Benchmark for beta-RbCuC2

Volume. Calculations give 25.87 Å³/atom with HSE06, 24.89 Å³/atom with rSCAN, 25.1 Å³/atom with AM05, 24.85 Å³/atom with PET-MAD-S 1.6 (machine-learned potential), 24.32 Å³/atom with PET-MAD-S 1.6+D3(BJ) (machine-learned potential), 24.39 Å³/atom with PBEsol, 24.23 Å³/atom with r²SCAN+rVV10, 24.87 Å³/atom with r2SCAN, 22.91 Å³/atom with LDA+SOC, 25.23 Å³/atom with HISS+SOC, 24.77 Å³/atom with SG4, 25.62 Å³/atom with PET-OMat-S (machine-learned potential), 24.38 Å³/atom with r²SCAN+D3(BJ) and 22.98 Å³/atom with LDA. In the lab it is 24.47 Å³/atom (diffraction).

Lattice constant c. Calculations give 4.96 Å with HSE06 and 4.905 Å with r2SCAN. In the lab it is 4.918 Å (diffraction).

Lattice constant a. Calculations give 4.503 Å with r2SCAN and 4.568 Å with HSE06. In the lab it is 4.461 Å (diffraction) and 4.431 Å (10 K, time-of-flight neutron powder diffraction).